Simulation summary

formula  space group  case  method  remark  result  measured
AsGaSe$_{2}$Te  R3m, #160  -  PBE+D3(BJ)  -  volumetric mass density 6.065 g/cm3; average nearest-neighbour interatomic distance 2.684 Å; cell length a 3.854 Å; c-axis lattice parameter 27.48 Å; mean distance d$_{avg}$ of the 6 nearest atoms from the As site 2.728 Å  -
In$_{4}$AlP$_{2}$Sb$_{3}$  R3m, #160  -  GGA-PBEsol  -  volumetric mass density 5.113 g/cm3; average nearest-neighbour interatomic distance 2.647 Å; cell length a 4.365 Å; c-axis lattice parameter 53.94 Å; mean distance d$_{avg}$ of the 4 nearest atoms from the P site 2.593 Å  -
Zn7S4Se3  R3m  R3m order with 43% unlike pairs  GGA-PBE  -  volumetric mass density 4.514 g/cm3; average nearest-neighbour interatomic distance 2.383 Å; cell length a 3.938 Å; c-axis lattice parameter 67.60 Å  -
KBiSn$_{2}$O$_{6}$  Pmm2, #25  -  GGA-PBE  -  volumetric mass density 6.826 g/cm3; average nearest-neighbour interatomic distance 2.167 Å; cell length a 4.118 Å; b-axis length 8.286 Å; c-axis lattice parameter 4.145 Å; mean distance d$_{avg}$ of the 6 nearest atoms from the Sn site 2.086 Å  -
Sr$_{2}$NbRuO$_{6}$  C2/m, #12  -  GGA-PBEsol  -  volumetric mass density 6.258 g/cm3; average nearest-neighbour interatomic distance 2.097 Å; cell length a 9.675 Å; b-axis length 5.576 Å; c-axis lattice parameter 5.618 Å; conventional unit cell angle β 125.5 °  -
SnO$_{2}$  P6$_{2}$22, #180  -  GGA-PBE  -  volumetric mass density 3.591 g/cm3; average nearest-neighbour interatomic distance 1.950 Å; cell length a 6.029 Å; c-axis lattice parameter 6.641 Å; mean distance d$_{avg}$ of the 4 nearest atoms from the Sn site 1.950 Å  SnO2 (tetragonal, P42/mnm): density = 6950 kg/m³ (293 K)
pyrite-type CdSe$_{2}$  -  -1% biaxial strain in the (001) plane  GGA-PBEsol  -  volumetric mass density 6.263 g/cm3; average nearest-neighbour interatomic distance 2.509 Å; shortest Se–X distance (X in the first shell) 2.378 Å; maximum first-shell bond length around selenium 2.378 Å; strain perpendicular to the (001) plane 1.184 %  -
K$_{2}$NaScF$_{6}$  P4/mmm, #123  P4/mmm order with 67% unlike pairs  GGA-PBE  -  volumetric mass density 2.688 g/cm3; average nearest-neighbour interatomic distance 2.244 Å  -
ZrSi$_{3}$O$_{8}$  Fmm2, #42  -  GGA-PBE  -  volumetric mass density 2.010 g/cm3; average nearest-neighbour interatomic distance 1.651 Å; cell length a 5.487 Å; b-axis length 13.02 Å; c-axis lattice parameter 14.03 Å; mean distance d$_{avg}$ of the 4 nearest atoms from the Zr site 1.949 Å  -
TaH$_{2}$  Fm$\bar{3}$m, #225  -  GGA-PBEsol  -  volumetric mass density 13.40 g/cm3; average nearest-neighbour interatomic distance 1.945 Å; cell length a 4.493 Å; mean distance d$_{avg}$ of the 8 nearest atoms from the Ta site 1.945 Å  -
TiGe  P$\bar{3}$m1, #164  -  r²SCAN  -  volumetric mass density 4.915 g/cm3; average nearest-neighbour interatomic distance 2.504 Å; cell length a 4.340 Å; c-axis lattice parameter 9.984 Å; mean distance d$_{avg}$ of the 4 nearest atoms from the Ti site 2.589 Å  TiGe (orthorhombic, Pmm2): density = 5.86 g/cm³
LuFe4P12  Im-3  -  LDA  -  volumetric mass density 5.700 g/cm3; average nearest-neighbour interatomic distance 2.239 Å; cell length a 7.655 Å; mean distance d$_{avg}$ of the 12 nearest atoms from the Lu site 2.921 Å  a = 7.777 Å (filled skutterudite)
cubic perovskite LaAlO$_{3}$  -  -  GGA-PBEsol  -  volumetric mass density 6.622 g/cm3; average nearest-neighbour interatomic distance 2.042 Å; cell length a 3.771 Å; mean distance d$_{avg}$ of the 12 nearest atoms from the La site 2.667 Å  a = 3.78 Å (perovskite); LaAlO3 (pseudocubic perovskite, R-3c): density = 6.51 g/cm³ (single crystal, 298 K)
VMnAs  P4/nmm, #129  -  GGA-PBEsol  doubtful  volumetric mass density 7.797 g/cm3; average nearest-neighbour interatomic distance 2.438 Å; cell length a 3.583 Å; c-axis lattice parameter 5.998 Å; mean distance d$_{avg}$ of the 13 nearest atoms from the V site 2.813 Å  a = 3.722, c = 6.483 Å (diffraction)
BaCoHfO$_{4}$  I4mm, #107  -  GGA-PBEsol  -  volumetric mass density 8.050 g/cm3; average nearest-neighbour interatomic distance 2.048 Å; cell length a 3.707 Å; c-axis lattice parameter 13.17 Å; mean distance d$_{avg}$ of the 4 nearest atoms from the Co site 1.855 Å  -
HfVZr$_{2}$S$_{8}$  C2/m, #12  -  GGA-PBE  -  volumetric mass density 4.148 g/cm3; average nearest-neighbour interatomic distance 2.473 Å; cell length a 12.16 Å; b-axis length 7.393 Å; c-axis lattice parameter 7.088 Å; conventional unit cell angle β 122.9 °  -